Calculated properties

According to hybrid DFT (HSE06), Pt7Zn [Fm-3m] (remark: doubtful) has an electronic density of states near the Fermi level (within about 0.2 eV) of 0.802 states/eV per atom.
According to DFT (PBEsol), Cd2Hg3STe4 [Cm] has a lowest optical phonon frequency at Γ (imaginary shown as negative) of 19.70 cm⁻¹.
According to r²SCAN+SOC, PdPt2Sb2 [R-3m] (uniaxial [1-100] strain of -1%) has an electronic density of states near the Fermi level (within about 0.2 eV) of 0.366 states/eV per atom.
At the DFT-LDA level, La3InC [Pm-3m] shows an electronic density of states near the Fermi level (within about 0.4 eV) of 0.714 states/eV per atom.
According to PET-OMat-S (machine-learned potential), zinc-blende BP (+1.5% shear deformation between [001] and [110]) has a strain energy of 1.471 meV per atom and a shear component of the stress tensor of 2.600 GPa.
According to optB88-vdW, RbBr2 [I4/mmm] has a ΔHf of -1.59 eV per atom.
According to DFT (PBEsol), MgCd3Te4 [P3m1] (uniaxial [1-100] strain of -1%) has a lowest optical phonon frequency at Γ (imaginary shown as negative) of 22.95 cm⁻¹.
According to HSE06+D3(BJ), HfTiTe4 [P2/m] has a ΔHf of -0.90 eV per atom.
At the SevenNet-0 (machine-learned potential) level, BaGa2O4 [C2] shows a bulk modulus K of 66 GPa.
According to hybrid DFT (HSE06), hexagonal Gd2O2S [P-3m1] has a volume of 17.2 Å^3/atom. Experiment gives Gd2O2S (P-3m1) a volume of 17.12 Å³/atom (diffraction).
According to DFT-LDA, Li4AgCl5 [R3m] has a directional harmonic mean hole mass ⟨1/mh*⟩⁻¹ of 2.098 m_0.
At the mBEEF level, Hf4Nb4ZnIn [Cmmm] (remark: doubtful: it includes the strain energy of another functional's geometry) shows a ΔHf of -0.12 eV per atom.